Benchmark for Ce2IrIn8 (P4/mmm)

### Volume
| source | value | notes |
|---|---|---|
| r²SCAN | 24.53 Å³/atom | calculated |
| GGA-PBE | 24.88 Å³/atom | calculated |
| measured | 24.19 Å³/atom | 298 K, diffraction |

### Bulk modulus
| source | value | notes |
|---|---|---|
| GGA-PBE | 64 GPa | calculated |
| r²SCAN | 68.7 GPa | calculated |
| measured | 69.4 GPa | tetragonal Ho2CoGa8 type, powder, 295 K, high-pressure x-ray diffraction |

### Band gap
| source | value | notes |
|---|---|---|
| r²SCAN | 0.00 eV | calculated |
| GGA-PBE | 0.00 eV | calculated |
| measured | 0 eV | a metal, no gap |